Simulation summary

SnSiGe2 [P3m1], -1.6% biaxial strain in the (0001) plane by DFT-LDA → elastic strain energy 6.277 meV/atom, average in-plane stress (tensile positive) -2.604 GPa
cubic LuIn3 [Pm-3m] by MACE-MPA-0 (machine-learned potential) → atomic volume 24 A^3/atom; vs experimental value: volume 23.59 Å³/atom (diffraction)
trigonal PtSe2 [P-3m1], at the lattice parameters of PtS2 by r2SCAN meta-GGA → mean density of states in a window of roughly ±0.2 eV centred on EF 0.239 states/eV per atom, mean carrier speed at the Fermi energy 5.393 10⁵ m/s
ordered In0.5Ga0.5S, free-standing 2D crystal, in-plane εxx = εyy = -1% by DFT (PBEsol) → effective mass of electrons 0.22 m₀